Calculated properties

MACE-MPA-0 (machine-learned potential) predicts that Mn2Rh2SbIn3 [Pm] has a shear modulus (Hill average) of 30.39 GPa, a Young's modulus (Hill average) of 81.45 GPa and a highest zone-centre vibration of the computed cell of 182.6 cm⁻¹. rigid-ion Morse (force field) gives TiSc2SrO6 [R3] a shear modulus (Hill average) of 72.51 GPa, a Young's modulus (Hill average) of 188.7 GPa, an elastic constant C11 of 270.2 GPa, an elastic constant C12 of 121.2 GPa, an elastic constant C13 of 98.94 GPa and an elastic constant C33 of 248.3 GPa. MACE-MPA-0+D3(BJ) (machine-learned potential) predicts that wurtzite mercury(II) selenide [P6_3mc] (keeping the CdSe lattice) has a shear modulus (Hill average) of 7.60 GPa, a Young's modulus (Hill average) of 21.72 GPa, an elastic constant C11 of 59.44 GPa, an elastic constant C12 of 49.23 GPa, an elastic constant C13 of 40.08 GPa and an elastic constant C33 of 79.69 GPa. When unstrained HgSe (F-43m) is measured, the shear modulus is 14.8 GPa (isotropic average of measured elastic constants). PET-OMAD-S (machine-learned potential) predicts that gallium monophosphide (GaP) [R-3m] has a shear modulus (Hill average) of 42.55 GPa, a Young's modulus (Hill average) of 106.8 GPa, an energy relative to the zinc blende structure of 121.2 meV/atom, a Poisson's ratio (Hill average) of 0.255, a Vickers hardness (empirical estimate) of 6.426 GPa and a longitudinal speed of sound in a polycrystal of 5.579 km/s. Experiment gives GaP (F-43m) a Poisson's ratio of 0.31 (single crystal), a Knoop hardness of 9.45 GPa (25 g load, varies by ±1550 MPa with indenter orientation) and a longitudinal speed of sound of 6.32 km/s (298 K). Experiment gives GaP (zincblende, F-43m) a shear modulus of 58 GPa (isotropic polycrystal average) and a Young's modulus of 142.9 GPa (isotropic polycrystal average).